DFT results

formula & symmetry & case & theory & remark & result & experiment \\
\hline
AgTe$_2$O$_5$ & C2/c & -1.6% isotropic strain within the (001) plane & r2SCAN+D3(BJ) & - & a 12.35 Å; lattice constant b 5.247 Å; unit-cell edge length c 7.947 Å; density 6.261 g/cm³; mean nearest-neighbor separation 1.921 Å; distance from oxygen to the closest atom in its first coordination shell 1.865 Å & - \\
Sr$_2$HfTiO$_6$ & P4/mmm & 7.5 GPa & DFT-HSE06 & - & a 3.969 Å; unit-cell edge length c 7.870 Å; density 6.665 g/cm³; mean nearest-neighbor separation 2.106 Å; distance from strontium to the closest atom in its first coordination shell 2.733 Å; longest Sr bond length in the first coordination shell 2.857 Å & - \\
CsKAu$_2$Cl$_8$ & C2 & - & DFT-HSE06 & - & a 12.73 Å; lattice constant b 5.979 Å; unit-cell edge length c 10.44 Å; density 3.628 g/cm³; mean nearest-neighbor separation 2.494 Å; β angle of the conventional unit cell 101.9 deg & - \\
Nb3MoAs6 & Cm & - & DFT-r2SCAN & - & a 13.69 Å; lattice constant b 3.349 Å; unit-cell edge length c 9.910 Å; density 7.269 g/cm³; mean nearest-neighbor separation 2.552 Å; β angle of the conventional unit cell 124.1 deg & - \\
YHfFe$_2$CGe$_2$ & Cm & - & DFT-r2SCAN & - & a 10.40 Å; lattice constant b 3.811 Å; unit-cell edge length c 6.613 Å; density 8.572 g/cm³; mean nearest-neighbor separation 2.128 Å; β angle of the conventional unit cell 127.5 deg & - \\
ScInAl$_2$N$_4$ & P3m1 & - & DFT-PBEsol & - & a 3.308 Å; unit-cell edge length c 10.65 Å; density 4.439 g/cm³; mean nearest-neighbor separation 1.948 Å; distance from indium to the closest atom in its first coordination shell 2.084 Å; longest In bond length in the first coordination shell 2.198 Å & - \\
Sc$_4$RuCo & I422 & 4 GPa & DFT-r2SCAN & - & a 6.233 Å; unit-cell edge length c 5.695 Å; density 5.102 g/cm³; mean nearest-neighbor separation 2.700 Å; distance from scandium to the closest atom in its first coordination shell 2.700 Å; longest Sc bond length in the first coordination shell 2.700 Å & - \\
GeSiC & Ima2 & 1.5 GPa & DFT-r2SCAN & - & a 2.573 Å; lattice constant b 5.292 Å; unit-cell edge length c 11.87 Å; density 4.634 g/cm³; mean nearest-neighbor separation 1.863 Å; distance from germanium to the closest atom in its first coordination shell 2.148 Å & - \\
Ti$_3$Nb$_2$V$_2$N$_7$ & R3m & - & DFT-r2SCAN & - & a 2.998 Å; unit-cell edge length c 51.92 Å; density 6.526 g/cm³; mean nearest-neighbor separation 2.108 Å; distance from vanadium to the closest atom in its first coordination shell 2.066 Å; longest V bond length in the first coordination shell 2.086 Å & - \\
scandium niobate (ScNbO$_4$) & Cmmm & under uniaxial strain of +0.8% in the [100] direction & DFT-PBEsol & - & a 6.701 Å; lattice constant b 6.836 Å; unit-cell edge length c 3.102 Å; density 4.718 g/cm³; mean nearest-neighbor separation 1.997 Å; distance from oxygen to the closest atom in its first coordination shell 1.959 Å & - \\
3R-copper gallium oxide & - & under uniaxial strain of +1.5% in the [11$\bar{2}$0] direction & DFT-HSE06 & - & a 2.985 Å; unit-cell edge length c 17.14 Å; density 6.164 g/cm³; mean nearest-neighbor separation 1.890 Å; distance from copper to the closest atom in its first coordination shell 1.859 Å; longest Cu bond length in the first coordination shell 1.859 Å & unstrained CuGaO2 (R-3m): density 6.034 g/cm³ (X-ray); unstrained CuGaO2 (delafossite, R-3m): a = 2.98, c = 17.1 Å \\
In2AlSe4 & I-4 & - & DFT-r2SCAN & - & a 6.135 Å; unit-cell edge length c 10.91 Å; density 4.630 g/cm³; mean nearest-neighbor separation 2.489 Å & - \\
CuGaSnSe$_4$ & I$\bar{4}$ & -2% isotropic strain within the (001) plane & DFT-HSE06 & - & a 5.543 Å; unit-cell edge length c 11.32 Å; density 5.421 g/cm³; mean nearest-neighbor separation 2.441 Å; distance from copper to the closest atom in its first coordination shell 2.440 Å; longest Cu bond length in the first coordination shell 2.440 Å & unstrained CuGaSnSe4 (tetragonal): density 5.42 g/cm³ (calculated from X-ray cell) \\
PtPd3Ni4 & I4/mmm & - & DFT-PBEsol & - & a 3.771 Å; unit-cell edge length c 14.24 Å; density 12.29 g/cm³; mean nearest-neighbor separation 2.591 Å & - \\
TiMo$_3$Se$_6$Te$_2$ & Imm2 & +2.25% isotropic strain within the (010) plane & r2SCAN+D3(BJ) & - & a 3.468 Å; lattice constant b 25.93 Å; unit-cell edge length c 6.051 Å; density 6.500 g/cm³; mean nearest-neighbor separation 2.579 Å; distance from titanium to the closest atom in its first coordination shell 2.557 Å & - \\
Nb$_3$Ru$_4$In & R$\bar{3}$m & -0.75% isotropic strain within the (0001) plane & DFT-r2SCAN & - & a 4.438 Å; unit-cell edge length c 22.17 Å; density 10.51 g/cm³; mean nearest-neighbor separation 2.700 Å; distance from niobium to the closest atom in its first coordination shell 2.686 Å; longest Nb bond length in the first coordination shell 3.169 Å & - \\
Mg$_3$Ag$_2$P$_2$S & P4/mmm & 16 GPa & DFT-r2SCAN & - & a 3.694 Å; unit-cell edge length c 9.109 Å; density 5.113 g/cm³; mean nearest-neighbor separation 2.506 Å; distance from silver to the closest atom in its first coordination shell 2.612 Å; longest Ag bond length in the first coordination shell 2.880 Å & - \\
Mg$_3$Y$_3$Hg$_3$TlIn$_2$ & Imm2 & - & DFT-r2SCAN & - & a 5.123 Å; lattice constant b 15.32 Å; unit-cell edge length c 7.256 Å; density 8.022 g/cm³; mean nearest-neighbor separation 3.106 Å; distance from magnesium to the closest atom in its first coordination shell 3.084 Å & - \\
Na$_6$CdSn$_2$ & C2/m & -1% isotropic strain within the (100) plane & DFT-r2SCAN & - & a 10.30 Å; lattice constant b 5.402 Å; unit-cell edge length c 9.261 Å; density 3.162 g/cm³; mean nearest-neighbor separation 3.026 Å; distance from sodium to the closest atom in its first coordination shell 3.136 Å & - \\
As$_2$SeSBr$_2$ & Pm & - & HSE06+D3 & - & a 6.419 Å; lattice constant b 3.745 Å; unit-cell edge length c 6.677 Å; density 4.353 g/cm³; mean nearest-neighbor separation 2.499 Å; β angle of the conventional unit cell 90.93 deg & - \\
Ga$_3$Al$_3$N$_5$P & Pmm2 & under uniaxial strain of -1% in the [010] direction & DFT-r2SCAN & - & a 3.267 Å; lattice constant b 3.242 Å; unit-cell edge length c 13.73 Å; density 4.465 g/cm³; mean nearest-neighbor separation 1.961 Å; distance from gallium to the closest atom in its first coordination shell 1.964 Å & - \\
layered lithium chromium oxide & - & under uniaxial strain of -1.6% in the [0001] direction & DFT-PBEsol & not the ground state & a 2.920 Å; unit-cell edge length c 13.95 Å; density 4.397 g/cm³; mean nearest-neighbor separation 2.018 Å; distance from lithium to the closest atom in its first coordination shell 2.113 Å; longest Li bond length in the first coordination shell 2.113 Å & unstrained LiCrO2 (layered, R-3m): a = 2.896, c = 14.34 Å \\
Ca$_5$P$_8$ & C2/m & +1% isotropic strain within the (001) plane & DFT-HSE06 & - & a 6.984 Å; lattice constant b 12.01 Å; unit-cell edge length c 7.465 Å; density 2.506 g/cm³; mean nearest-neighbor separation 2.452 Å; distance from phosphorus to the closest atom in its first coordination shell 2.149 Å & Ca5P8 (C2/m): a = 6.899, b = 11.883 Å (experimental cell quoted from ICSD 74854, on the paper's own axes) \\
Pb$_6$STe$_5$ & C2/m & -2% isotropic strain within the (010) plane & DFT-r2SCAN & - & a 23.18 Å; lattice constant b 4.623 Å; unit-cell edge length c 7.731 Å; density 8.136 g/cm³; mean nearest-neighbor separation 3.116 Å; distance from sulfur to the closest atom in its first coordination shell 2.982 Å & - \\